With DFT (r2SCAN), we obtain for Ba₄SiGeS₄Se₄ (space group Pm, monoclinic) an electron effective mass of 0.69 m0.
Calculations on PtCoNi2Si2 (space group P4mm) (on the lattice of PtPdNi2Si2) with optB88-vdW yield a density of electronic states g(E) within roughly 0.2 eV on either side of the Fermi level of 0.602 states/eV per atom, an electron spin polarization in an energy window around EF of -32.75 % and a highest spin moment of any atom of 0.339 μ_B.
With PET-MAD-S 1.6+D3(BJ) (machine-learned potential), we obtain for MgSe (magnesium selenide) (space group R3m, rhombohedral) (+1.6% [11̄00] uniaxial strain, lateral dimensions fixed) (remark: without LO-TO splitting) a highest phonon wavenumber at q = 0 (without LO–TO splitting) of 319 cm⁻¹.
Calculations on HfTaGe₄ (space group C2/m, monoclinic) with DFT-LDA yield a density of electronic states g(E) within roughly 0.2 eV on either side of the Fermi level of 0.444 states/eV per atom.
Calculations on La₂Co₄AsP₃ (space group Amm2, orthorhombic) with MACE-MPA-0 (machine-learned potential) yield a formation energy per atom of -0.95 eV/atom.
With DFT-LDA, we obtain for InGaAl₂Sb₂As₂ (space group Cm, monoclinic) a formation energy per atom of -0.23 eV/atom.
Calculations on Ru₄NiAl₅ (space group P4/mmm, tetragonal) with hybrid DFT (HSE06) (remark: doubtful: it includes the strain energy of another functional's geometry) yield a formation energy per atom of -0.83 eV/atom.
Calculations on zircon-type lutetium orthophosphate (space group I4₁/amd, tetragonal) with DFT (PBEsol) (remark: without LO-TO splitting) yield a highest phonon wavenumber at q = 0 (without LO–TO splitting) of 1047 cm⁻¹. As measured, it has a highest zone-centre phonon of 1067 cm⁻¹ (295 K, micro-Raman).
With rVV10, we obtain for ZrSnSe₄ (space group P2/m, monoclinic) (remark: without LO-TO splitting) a highest phonon wavenumber at q = 0 (without LO–TO splitting) of 227 cm⁻¹.
Calculations on BaRhGe₃ (space group Fmm2, orthorhombic) with hybrid DFT (HSE06) yield a volume per atom of 21.0 Å³/atom.
Calculations on Sc₆Co₂Ni₃Pt (space group I4mm, tetragonal) with HISS yield a net spin moment of 0.21 Bohr magnetons per atom.
With DFT (PBEsol), we obtain for Ta4C3O (space group Pm-3m) a formation energy per atom of -0.80 eV/atom.
Calculations on Mn₄FeNi₃ (space group Fmm2, orthorhombic) with PBEsol+SOC yield a density of electronic states g(E) within roughly 0.4 eV on either side of the Fermi level of 1.390 states/eV per atom, a highest spin moment of any atom of 0.054 μ_B and a maximum magnitude of the site-projected orbital moment of 0.002 μ_B.
Calculations on Ti₂CB (space group P3̄m1, trigonal) with SevenNet-0 (machine-learned potential) yield a volume per atom of 10.9 Å³/atom.
With DFT (r2SCAN), we obtain for Ba4Bi2O (space group I4mm) (remark: without LO-TO splitting) a highest phonon wavenumber at q = 0 (without LO–TO splitting) of 223 cm⁻¹.
Calculations on Ga₂SSe₂ (space group I4₁md, tetragonal) with DFT (PBEsol) yield a maximum zone-centre vibrational frequency of the computational cell of 374.8 cm⁻¹ and a directional harmonic mean hole mass ⟨1/mh*⟩⁻¹ of 0.378 m0.
With DFT (r2SCAN), we obtain for In2Ga2N3Sb (space group Amm2) (remark: doubtful) a density of electronic states g(E) within roughly 0.2 eV on either side of the Fermi level of 0.139 states/eV per atom.
Calculations on SnO₂ (stannic oxide) (space group C2/m, monoclinic) with DFT (r2SCAN) yield a theoretical band gap Eg of 2.05 eV. Measurements on SnO2 (rutile, P42/mnm) find a band gap of 3.59 eV (direct forbidden).
With optB86b-vdW, we obtain for LaAl₃ (lanthanum trialuminide) (space group Pm3̄m, cubic) (remark: doubtful) a density of electronic states g(E) within roughly 0.2 eV on either side of the Fermi level of 0.493 states/eV per atom and a Fermi-surface average of vF of 5.578 10⁵ m/s.
Calculations on Ca₂AuAl₇ (space group P4mm, tetragonal) with PET-OMAD-S (machine-learned potential) yield a formation energy per atom of -0.34 eV/atom.
Calculations on Sc₂InAl₃N₆ (space group P3̄m1, trigonal) (-0.8% (0001) biaxial strain) with hybrid DFT (HSE06) yield a volume per atom of 9.8 Å³/atom.
With PET-OMAD-S (machine-learned potential), we obtain for Ru₃Zr₂Si (space group P3̄m1, trigonal) a speed of sound (shear waves, polycrystal) of 3.251 km s⁻¹ and a Debye temperature (elastic) of 435.5 K.
Calculations on Cd₄SSe₂Te (space group Cm, monoclinic) with Stillinger-Weber (force field) yield a B0 of 52 GPa.
Calculations on CaO (quicklime) (-2% (111) biaxial strain) with DFT (r2SCAN) yield a softest optical mode frequency at q = 0 (negative if unstable) of 310.3 cm⁻¹.
With PET-MAD-S 1.6+D3(BJ) (machine-learned potential), we obtain for GaAl₅As₆ (space group C222, orthorhombic) a lattice thermal conductivity (κxx + κyy + κzz)/3 at room temperature of 45.03 W/(m K) and a κl,avg (300 K, no isotope scattering) of 45.48 W/(m K).
Calculations on V₆PdSi (space group Pm3̄, cubic) with DFT-LDA (remark: without LO-TO splitting) yield a highest phonon wavenumber at q = 0 (without LO–TO splitting) of 341 cm⁻¹.
Calculations on Mo₂SiGe₃ (space group C2, monoclinic) with DFT (PBEsol) yield a longitudinal sound speed in the polycrystalline material of 6.027 km s⁻¹, a speed of sound (shear waves, polycrystal) of 3.288 km s⁻¹ and a Debye temperature (elastic) of 448.0 K.
Calculations on In2Al3As2Sb3 (space group R3m) with SG4 yield a volume per atom of 28.6 Å³/atom.
With PET-OMat-S+D3(BJ) (machine-learned potential), we obtain for Ba2SrCaTe4 (space group I4/mmm) a speed of sound (shear waves, polycrystal) of 2.003 km s⁻¹ and a Debye temperature (elastic) of 195.9 K.
With r2SCAN+D4, we obtain for epsilon-indium monoselenide (space group P6̄m2, hexagonal) a theoretical direct band gap of 0.834 eV. Experiment gives it a band gap of 1.31 eV (4 K, near-band-edge photoluminescence peak).
Calculations on NbRhSi (space group F4̄3m, cubic) with SevenNet-l3i5+D3(BJ) (machine-learned potential) yield a volume per atom of 16.6 Å³/atom. Measurements on NbRhSi (Pnma) find a volume of 14.48 Å³/atom (diffraction).
Calculations on In₂GaN₃ (space group P3m1, trigonal) with HISS yield a volume per atom of 13.8 Å³/atom.